First-principles data

At the PBEsol level, GeSn<sub>2</sub>N<sub>4</sub> (Pm, No. 6) (at 4 gigapascals) shows a distance from tin to the furthest atom in its first coordination sphere of 2.119 angstrom and a volume strain ε<sub>V</sub> of -3.984 %.

At the rVV10 level, WMo<sub>3</sub>Se<sub>4</sub>Te<sub>4</sub> (Imm2, No. 44) ((010) plane strained biaxially by +1.5%) shows a distance from tungsten to the furthest atom in its first coordination sphere of 2.778 angstrom and an out-of-plane strain ε<sub>⊥</sub> for the (010) orientation of -0.843 %.

At the PET-OMAD-S (machine-learned potential) level, open-framework silicon (Si24) (Cmcm, No. 63) shows a Voigt–Reuss–Hill shear modulus of 43.35 GPa, an aggregate Young's modulus Y (VRH) of 109.7 GPa, a total energy with respect to the diamond structure of 90.40 meV atom⁻¹, a Poisson's ratio from the Hill-averaged bulk and shear moduli of 0.265, a Vickers hardness H<sub>V</sub> from an empirical formula of 6.546 GPa and a polycrystalline longitudinal sound velocity of 7.921 km s⁻¹. In the lab, Si (Fd-3m) shows a shear modulus of 65.97 GPa (298 K), a Young's modulus of 169 GPa (along cantilever length), a Poisson's ratio of 0.28 (298 K) and a longitudinal speed of sound of 9101 m/s. In the lab, Si (cubic, Fd-3m) shows a Knoop hardness of 1150 kgf/mm², or 11.28 GPa (298 K).

According to HSE06, PZO (Amm2, No. 38) (at 6 gigapascals) has a calculated minimum direct band gap of 3.908 eV.

At the PBE+D3(BJ) level, Al2TeSe (R3m) (remark: doubtful) shows an effective mass of electrons of 0.40 m_0.

According to PET-OMat-S (machine-learned potential), Bi3GaBr3 (Pm-3m) has a bulk modulus B of 36 GPa.

At the HSEsol level, a 2D slab of SnPbSSe shows a calculated E<sub>gap</sub> of 1.20 eV.

According to MACE-MPA-0 (machine-learned potential), Na3WN3 (Cc) (+1% biaxial strain in the (010) plane) has an E<sub>strain</sub> of -0.527 meV atom⁻¹ and a mean in-plane stress (negative in compression) of -0.330 GPa.

According to HSE06, alpha-PtO2 (P-3m1) has a calculated E<sub>gap</sub> of 2.89 eV. When PtO2 (P-3m1) is measured, the band gap is 1.3 eV (film, optical).

At the vdW-DF-cx level, LaYSc<sub>2</sub>O<sub>6</sub> (Cm, No. 8) ((001) plane strained biaxially by +2%) shows an effective mass of electrons of 1.47 m_0.

According to PBE, Cu<sub>2</sub>NiSn (Pmmn, No. 59) ((001) plane strained biaxially by +4.5%) has a volume of 14.9 Å³ per atom. In the lab, unstrained Cu2NiSn (Fm-3m) shows a volume of 13.26 Å³/atom (diffraction).

According to PBE+D3(BJ), TiSnSSe<sub>3</sub> (P3m1, No. 156) has a heat of formation of -0.76 eV atom⁻¹.

According to PBE, rock salt rubidium fluoride has a Voigt–Reuss–Hill shear modulus of 12.84 GPa, an aggregate Young's modulus Y (VRH) of 32.89 GPa, an elastic stiffness coefficient c<sub>11</sub> of 50.10 GPa, an elastic stiffness coefficient c<sub>12</sub> of 12.49 GPa and an elastic stiffness coefficient c<sub>44</sub> of 9.90 GPa. Experiment gives it a shear modulus of 12.74 GPa (rock salt, single crystal, 300 K, Hill average from single-crystal constants, ultrasonic pulse), a Young's modulus of 33.35 GPa (NaCl structure, polycrystal, 298 K, Voigt-Reuss-Hill average of single-crystal constants, from single-crystal elastic constants), a C11 of 55.25 GPa (300 K), a C12 of 14.49 GPa (NaCl type, single crystal, 300 K, adiabatic) and a C44 of 9.1 GPa (rock salt, single crystal).

According to MS2, a 2D slab of VSeTe has a maximum local spin moment of 0.949 μ_B.

According to PBEsol, Pb<sub>5</sub>S<sub>2</sub>Se<sub>2</sub>Te (Amm2, No. 38) has a volume of 28.5 Å³ per atom.

At the r²SCAN+rVV10 level, cubic BaCl2 (Fm-3m) (remark: doubtful: it includes the strain energy of another functional's geometry) shows an energy relative to the Pnma phase of 14.96 meV atom⁻¹.